With r²SCAN, we obtain for Nb2Te (niobium telluride) [C2/m, #12] a min. internuclear distance of 2.774 angstrom.
Calculations on a Co-on-Ir substitution in Ba6IrPt2 intermetallic [R-3, #148] (1 out of 4) with SevenNet-0 (machine-learned potential) yield a ΔE_sub of 1.53 eV.
With MACE-MPA-0 (machine-learned potential), we obtain for a neutral Hf vacancy (6-fold site) in Hf3Co3Ga intermetallic [Cmcm, #63] (pure-element reservoirs, 42-atom supercell) a ΔEf of 3.32 eV.
Calculations on HfTiSnS6 (hafnium titanium tin sulfide) [R3, #146] with rVV10 yield a lowest zone-center optical phonon frequency (negative if imaginary) of 47.34 1/cm.
With HSE06, we obtain for a film, in (101) orientation, of BaCaAsF (thickness t ≈ 8 Å (ordered-cell indices), Pb substitution at the outermost Ca sites) a calculated band-gap energy of 1.45 eV.
With PBEsol, we obtain for the (110) surface of L10 CoNi [P4/mmm] (5.1 Å film) a DOS within ~0.2 eV of EF of 1.583 states/eV per atom, a spin polarization near EF of -78.15 % and a largest on-site spin moment of 1.889 μB.
Calculations on a nanosheet of HfMoSn3Se10 (hafnium molybdenum tin selenide) [Cm, #8] (1 ML) with TM (remark: doubtful: it includes the strain energy of another functional's geometry) yield a formation energy per atom of -0.55 eV atom⁻¹.
With SevenNet-0 (machine-learned potential), we obtain for FePt3Ni4 [Immm] a volume of 12.9 Å^3/atom.
Calculations on CrPS3Te [C2/m, #12] with r²SCAN yield a magnetization M of 0.50 μ_B/atom.
With HSE06, we obtain for SrGa2S4 (strontium gallium sulfide) [I422, #97] (remark: doubtful: two programs disagree under PBEsol) a volume of 24.0 Å^3/atom.
Calculations on In3AgGa4S8 [P4/m] with HSE06 (remark: doubtful: it includes the strain energy of another functional's geometry) yield an enthalpy of mixing ΔH_mix from the I4/mcm end members InGaS2 and AgGaS2 of 23.5 meV per atom.
With MS1, we obtain for WVO4 (tungsten vanadium oxide) [Pbcn, #60] (remark: not the ground state; doubtful: it includes the strain energy of another functional's geometry) a formation energy per atom of -2.23 eV atom⁻¹.
With r²SCAN, we obtain for Ti2Pt2Co3Cu [Pm] a density ρ of 11.44 g/cm³, a mean nearest-neighbour distance of 2.527 angstrom, an a of 4.678 angstrom, a lattice parameter b of 4.308 angstrom, a length of lattice vector c of 5.234 angstrom and a lattice angle β of the conventional cell of 91.46 degrees.
In experiments on bulk Fe (Im-3m), the band gap is 0 eV (a metal, no gap). With vdW-DF-C09, we obtain for the (001) surface of Fe [Fm-3m] (6.8 Å film) a calculated band-gap energy of 0.00 eV.
With MACE-MPA-0 (machine-learned potential), we obtain for ScNi2Pt3 intermetallic [Cmmm, #65] a Debye temperature (elastic) of 285.6 K.
Calculations on Ru3Pd3Al5Ga intermetallic [Cmm2, #35] with r²SCAN yield an avg. distance from Al to its 14 NNs of 2.784 angstrom.